How well do first-principles methods describe hexagonal Pd2As?

Lattice constant a: calculated: r2SCAN 6.683 Å | expt.: 6.65 Å (X-ray diffraction); 6.64 Å (β, Fe2P type (C22), single crystal, single-crystal X-ray diffraction); 6.62 Å (β, Fe2P type (C22))
Density: calculated: r2SCAN+rVV10 10.33 g/cm³; r2SCAN 10.18 g/cm³ | expt.: 10.33 g/cm³ (β, Fe2P type (C22), directly measured density); 10.44 g/cm³ (β, Fe2P type (C22), X-ray density)
Band gap: calculated: r2SCAN+rVV10 0.00 eV; r2SCAN 0.00 eV; PBEsol 0.00 eV | expt.: 0 eV (Fe2P type (C22), a metal, no gap)
Lattice constant c: calculated: r2SCAN 3.645 Å | expt.: 3.57 Å (C22, quenched); 3.6 Å (β, Fe2P type (C22))
Superconducting temperature: calculated: isotropic Eliashberg theory in PBEsol 3.1 K; anisotropic Eliashberg theory in PBEsol 3.2 K | expt.: 1.71 K (C22, quenched)